DFT results

Formula, Symmetry, Case, experiment, Method, Remark, Result
α-MoSi2, #139, -, -, DFT (LDA), -, electronic density of states near the Fermi level (within about 0.2 eV) 0.085 states/eV per atom
TiSe2, -, "freestanding sheet, strained +1% along both in-plane axes", -, revPBE, -, electronic density of states near the Fermi level (within about 0.2 eV) 0.209 states/eV per atom; elastic strain energy 2.581 meV atom⁻¹; average in-plane stress (tensile positive) 0.809 N/m
monoclinic SiCO4, #4, -, -, HSE06@PBE, -, computed band-gap energy 8.47 eV
LuYAl2O6, P-3m1, -, -, optB88-vdW, -, enthalpy of formation -3.58 eV per atom
trigonal ordered In0.5Ga0.5Sb, #156, at 2 gigapascals, -, PET-OMat-S (machine-learned potential), -, average volume per atom 31.8 Å^3/atom
tetragonal MnFePd2, #123, using the MnFeNi2 cell parameters, -, DFT-PBEsol, -, electronic density of states near the Fermi level (within about 0.2 eV) 1.079 states/eV per atom; average Fermi velocity 3.145 10⁵ m/s; spin polarisation of the electronic states near the Fermi level 36.52 %; largest local magnetic moment (spin contribution) 2.328 μ_B
Sb2Se2Te, -, "sheet, +3% biaxial strain in its plane", -, DFT-PBE, -, elastic strain energy 12.48 meV atom⁻¹; average in-plane stress (tensile positive) 2.263 N/m
HfTiZr2O8, I-42m, +0.75% biaxial strain in the (001) plane, -, B3LYP, -, computed band-gap energy 5.34 eV
GeSi3C4, P3m1, -, -, PET-OMat-S (machine-learned potential), -, average volume per atom 10.9 Å^3/atom
cubic NiHgF3, #221, -, -, MACE-MPA-0 (machine-learned potential), without LO-TO splitting, highest-frequency Γ mode without LO–TO splitting 402 1/cm
GaAl2F9, P4/mmm, "-1.5% uniaxial strain along [110], other dimensions held", -, DFT-PBEsol, -, average nearest-neighbor distance 1.825 Å; shortest Ga–X distance (X in the first shell) 1.841 Å; maximum distance from Ga to its first-shell neighbors 1.925 Å
monoclinic Ge2NPO, #9, "+3.6% biaxial strain parallel to (001), zero out-of-plane strain", -, HSE06@PBE, -, computed band-gap energy 2.96 eV
monoclinic ordered Ge0.5Si0.5O2, #5, -, -, DFT-PBE, -, shortest Si–X distance (X in the first shell) 1.617 Å; maximum distance from Si to its first-shell neighbors 1.641 Å
monoclinic ordered TaW0.5Mo0.5S4, #8, +0.8% (001) biaxial strain, -, r2SCAN+D3(BJ), -, average volume per atom 18.9 Å^3/atom
orthorhombic TaNb2WO8, #35, -, -, DFT-r2SCAN, -, electronic density of states near the Fermi level (within about 0.4 eV) 0.381 states/eV per atom
4H-SiC, -, relaxed from P63mc polymorph 2, SiC (R3m): volume 10.36 Å³/atom (diffraction), DFT-r2SCAN, -, average volume per atom 10.3 Å^3/atom
half-Heusler ScPtSb, #216, -, -, DFT-PBEsol, without LO-TO splitting, highest-frequency Γ mode without LO–TO splitting 229 1/cm
tetragonal RuFe2Ni, #123, uniaxial [001] strain of +1%, -, RPBE, -, net spin moment 1.34 μB/atom
cubic CsRbTeI6, #216, uniaxial [001] strain of +1.5%, -, DFT-PBEsol, -, conduction-band effective mass 0.24 m_0
trigonal AgInO2, #156, at 4 gigapascals, -, DFT-PBE, -, electronic density of states near the Fermi level (within about 0.2 eV) 0.372 states/eV per atom; average Fermi velocity 1.232 10⁵ m/s
Ca2PCl, P3m1, -, -, DFT-PBEsol, -, K_0 39 GPa
hexagonal MoN, #194, uniaxial [11-20] strain of +0.8%, unstrained MoN (P63mc): volume 10.01 Å³/atom (diffraction), SevenNet-0 (machine-learned potential), -, average volume per atom 10.2 Å^3/atom
TaNbP2, P4/mmm, -, -, PET-OMAD-S (machine-learned potential), -, K_0 189 GPa
CdSiNSb, P3m1, at 0.5 GPa, -, DFT (LDA), -, average volume per atom 20.1 Å^3/atom
monoclinic In4BP5, #8, -2% (001) biaxial strain, -, DFT-r2SCAN, -, average volume per atom 21.8 Å^3/atom
monoclinic CuGeO2, #12, at 3 gigapascals, -, rev-vdW-DF2, -, average volume per atom 10.8 Å^3/atom
tetragonal GeS2, #137, -4.5% (001) biaxial strain, -, PBE+D3(BJ), doubtful, lowest zone-centre optic mode frequency (negative when imaginary) 33.19 1/cm
C5Si9, R3m, -, -, DFT-PBEsol, -, electronic density of states near the Fermi level (within about 0.4 eV) 0.226 states/eV per atom
Bi2AlGaO6, R3, -, -, MACE-MPA-0 (machine-learned potential), -, lowest zone-centre optic mode frequency (negative when imaginary) 78.40 1/cm
tetragonal PtCoCuAl, #99, -, -, DFT-r2SCAN, -, computed band-gap energy 0.00 eV
hexagonal AgHgN, #187, -, -, r2SCAN+D3(BJ), -, electronic density of states near the Fermi level (within about 0.2 eV) 0.097 states/eV per atom
tetragonal ordered CsTlBr0.5Cl2.5, #107, -, -, DFT-PBE, doubtful: it includes the strain energy of another functional's geometry, enthalpy of formation -1.34 eV per atom